DFT results

When IrPdGe₂ [Pmc2₁, No. 26] is calculated with DFT-r2SCAN, the lattice parameter a is 3.635 Å, the b is 6.266 Å, the lattice parameter c is 5.577 Å, the ρ_calc is 11.61 g/cc and the average nearest-neighbour interatomic distance is 2.473 Å.
We ran PET-OMAD-S (machine-learned potential) on Li2AuGa [F-43m] (at 10 GPa) and found that its frequency of the lowest Γ-point optical mode (negative values denote imaginary frequencies) is 175.5 1/cm.
We ran vdW-DF-cx on PdGeO₂ [R3̄m, No. 166] and found that its near-Fermi-level density of states (DOS, window half-width ≈ 0.2 eV) is 0.620 states/eV per atom and its ⟨vF⟩ is 2.472 10⁵ m/s.
Experiment gives VBO3 (R-3c) a saturation moment per atom of 0.362 μB (single crystal, static magnetisation). When calcite-type VBO₃ is calculated with HSE03, the magnetic moment per atom is 0.40 μB per atom.
We ran DFT-PBEsol on CsRbNaScF6 [P42/mmc] and found that its calculated band gap is 7.03 eV.
As measured, PbSe0.5Te0.5 (alloy, Fm-3m) has a band gap of 0.3 eV (300 K, optical gap). We ran PBE0 on Pb₂SeTe [C2/m, No. 12] (R3̄m configuration) and found that its calculated band gap is 1.43 eV.
We ran BLYP on CoNiB2 [Amm2] (+3% biaxial strain in the (001) plane) and found that its near-Fermi-level density of states (DOS, window half-width ≈ 0.2 eV) is 0.537 states/eV per atom and its ⟨vF⟩ is 3.151 10⁵ m/s.
In the lab, BaF2 (Fm-3m) shows a highest zone-centre phonon of 240.9 cm⁻¹ (fluorite, single crystal, 300 K, Raman spectroscopy). We ran revTPSS on cubic BaF₂ (remark: without LO-TO splitting) and found that its top zone-centre optical mode is 243 1/cm.
When PtCu [Pm-3m] (at 12 GPa) is calculated with PET-OMAD-S (machine-learned potential), the mean atomic volume is 12.5 Å³ per atom.
We ran PBE+D3(BJ) on Ga₂SeS [P3m1, No. 156] (P3m1 ordering, 0% unlike pairs) and found that its calculated band gap is 1.12 eV.
We ran revPBE on TaNb3O8 [C2/m] (-2% uniaxial strain along [100]) and found that its near-Fermi-level density of states (DOS, window half-width ≈ 0.4 eV) is 0.479 states/eV per atom.
We ran PET-OMAD-S+D3(BJ) (machine-learned potential) on Hf₃TiS₈ [P2/m, No. 10] and found that its GH is 34.36 GPa, its E_Hill is 83.37 GPa and its polycrystalline Poisson's ratio ν (Hill average) is 0.213.